Calculated properties

monoclinic CaGe4O9 in C2, #5 | hybrid DFT (HSE06) | calculated least direct gap: 5.17 eV
rhombohedral Na4(O2)3 in R3c, #161 | hybrid DFT (HSE06) | calculated least direct gap: 0.24 eV
tetragonal Pt2SeS in P-4m2, #115 | hybrid DFT (HSE06) | calculated least direct gap: 1.53 eV | density: 10.37 g/cm³ | energy above competing phases: 16 meV/atom
tetragonal K2HgSiTe4 in I-42m, #121 | hybrid DFT (HSE06) | calculated least direct gap: 1.48 eV
La3AlS6 in Cmc21 | hybrid DFT (HSE06) | calculated least direct gap: 3.09 eV | calculated band gap with spin-orbit coupling: 3.08 eV
Mn2V3O8 in P63 | hybrid DFT (HSE06) | calculated least direct gap: 2.34 eV | density: 4.50 g/cm³ | energy above competing phases: 43 meV/atom
monoclinic BSe2 in P2_1/c, #14 | HSE06+D3 | calculated least direct gap: 2.66 eV | density: 4.11 g/cm³ | energy above competing phases: 31 meV/atom
cubic ZnTe | hybrid DFT (HSE06) | calculated least direct gap: 2.32 eV | calculated band gap with spin-orbit coupling: 2.02 eV; vs experiment: band gap 2.26 eV (298 K), band gap 2.3 eV (zincblende)
LiAgAl2Se4 in I-4 | hybrid DFT (HSE06) | calculated least direct gap: 3.18 eV
tetragonal Zn5Se4S in I-4, #82 | hybrid DFT (HSE06) | calculated least direct gap: 2.58 eV | calculated band gap with spin-orbit coupling: 2.46 eV; vs experiment: ZnS0.2Se0.8 (P63mc): band gap 2.84 eV (nanostructure, UV-vis absorption edge)
Ga2SnTe in I-42d | hybrid DFT (HSE06) | calculated least direct gap: 0.70 eV
half-Heusler ZrPtSn | hybrid DFT (HSE06) | calculated least direct gap: 2.17 eV | density: 10.47 g/cm³ | energy above competing phases: -270 meV/atom
hexagonal Li8TiO6 in P6_3cm, #185 | hybrid DFT (HSE06) | calculated least direct gap: 6.01 eV
tetragonal Mg2SnSiP4 in I-4, #82 | hybrid DFT (HSE06) | calculated least direct gap: 2.34 eV | calculated band gap with spin-orbit coupling: 2.33 eV
SrCaMgP2 in Cmc21 | hybrid DFT (HSE06) | calculated least direct gap: 2.09 eV | calculated band gap with spin-orbit coupling: 1.82 eV
monoclinic Sb4Te3Se3 in Cm, #8 | hybrid DFT (HSE06) | calculated least direct gap: 0.31 eV | calculated band gap with spin-orbit coupling: 0.00 eV; vs experiment: Sb2Se1.5Te1.5 (alloy): optical gap 0.09 eV (optical properties)